{"formula": "Sc2YN3", "sg": "P-3m1", "case": "uniaxial [0001] strain of -1%", "xc": "PBEsol", "remark": "without LO-TO splitting", "top zone-centre optical mode [cm^-1]": 616}
{"formula": "InAl2Bi3", "sg": "P3m1", "xc": "PET-OMat-S (machine-learned potential)", "remark": "without LO-TO splitting", "top zone-centre optical mode [cm^-1]": 272}
{"formula": "Fe2PtCo", "sg": "P2/m", "xc": "MACE-MPA-0 (machine-learned potential)", "remark": "without LO-TO splitting", "top zone-centre optical mode [cm^-1]": 229}
{"formula": "ReNaO4", "sg": "I4_1/a", "xc": "PBEsol", "remark": "without LO-TO splitting", "top zone-centre optical mode [cm^-1]": 961}
{"formula": "Sb2TaNbS8", "case": "2D sheet, in-plane strain: -0.5%, biaxial", "xc": "PBE", "remark": "without LO-TO splitting", "top zone-centre optical mode [cm^-1]": 337}
{"formula": "W3TaSe8", "sg": "Imm2", "xc": "GFN1-xTB (tight binding)", "remark": "without LO-TO splitting", "top zone-centre optical mode [cm^-1]": 304}
{"formula": "ZrS2", "case": "sheet", "xc": "LDA", "remark": "without LO-TO splitting", "top zone-centre optical mode [cm^-1]": 345}
{"formula": "In3ScN4", "sg": "Pm-3m", "case": "biaxially strained by -3% in the (001) plane", "xc": "PBEsol", "remark": "without LO-TO splitting", "top zone-centre optical mode [cm^-1]": 563}
{"formula": "HfNiGe", "sg": "F-43m", "xc": "MACE-MPA-0 (machine-learned potential)", "remark": "without LO-TO splitting", "top zone-centre optical mode [cm^-1]": 221}
{"formula": "LaGe2TaO8", "sg": "I-4m2", "xc": "SevenNet-l3i5 (machine-learned potential)", "remark": "without LO-TO splitting", "top zone-centre optical mode [cm^-1]": 840}
{"formula": "PtCuSb", "sg": "F-43m", "xc": "SevenNet-l3i5 (machine-learned potential)", "remark": "without LO-TO splitting", "top zone-centre optical mode [cm^-1]": 173}
{"formula": "half-Heusler CoTiSb", "case": "biaxially strained by -2.4% in the (111) plane", "xc": "PBE", "remark": "without LO-TO splitting", "top zone-centre optical mode [cm^-1]": 270, "experimental value": "unstrained CoTiSb (half-Heusler, F-43m): highest zone-centre phonon 264 cm⁻¹ (300 K, Raman spectroscopy)"}
{"formula": "Ir3Ru3MoTi", "sg": "P4mm", "xc": "MACE-MPA-0 (machine-learned potential)", "remark": "without LO-TO splitting", "top zone-centre optical mode [cm^-1]": 210}
{"formula": "SnSrS2", "sg": "P2_1/c", "xc": "SevenNet-0 (machine-learned potential)", "remark": "without LO-TO splitting", "top zone-centre optical mode [cm^-1]": 231}
{"formula": "Sn4Ag3Rh", "sg": "P2/m", "xc": "PET-OMAD-S (machine-learned potential)", "remark": "without LO-TO splitting", "top zone-centre optical mode [cm^-1]": 218}
{"formula": "IrNiSi4", "sg": "P4/mmm", "xc": "r²SCAN", "remark": "without LO-TO splitting", "top zone-centre optical mode [cm^-1]": 428}
{"formula": "AlGa2As3", "sg": "Imm2", "case": "uniaxial [010] strain of -1.6%", "xc": "PBEsol", "remark": "without LO-TO splitting", "top zone-centre optical mode [cm^-1]": 361}
{"formula": "Nb3AsP2", "sg": "Cm", "case": "ordered Cm structure with 50% unlike-atom pairs", "xc": "PET-OMAD-S (machine-learned potential)", "remark": "without LO-TO splitting", "top zone-centre optical mode [cm^-1]": 393}
{"formula": "Cd2SSe", "sg": "P3m1", "xc": "PET-OMAD-S (machine-learned potential)", "remark": "without LO-TO splitting", "top zone-centre optical mode [cm^-1]": 261}
{"formula": "SnS2", "case": "2D sheet, uniaxial Δa/a_0 = +1%, with a the shortest lattice vector", "xc": "PBE", "remark": "without LO-TO splitting", "top zone-centre optical mode [cm^-1]": 341}
{"formula": "AlB2-type HfB2", "xc": "PBEsol", "remark": "without LO-TO splitting", "top zone-centre optical mode [cm^-1]": 825}
{"formula": "YSn3", "sg": "Fm-3m", "case": "on the lattice of YCd3", "xc": "SevenNet-0 (machine-learned potential)", "remark": "without LO-TO splitting", "top zone-centre optical mode [cm^-1]": 107}
{"formula": "In2SeS", "sg": "P6_3mc", "case": "at 1 GPa", "xc": "PET-OMat-S+D3(BJ) (machine-learned potential)", "remark": "without LO-TO splitting", "top zone-centre optical mode [cm^-1]": 275}
{"formula": "PbSiBiSb", "sg": "R3m", "xc": "LDA", "remark": "without LO-TO splitting", "top zone-centre optical mode [cm^-1]": 379}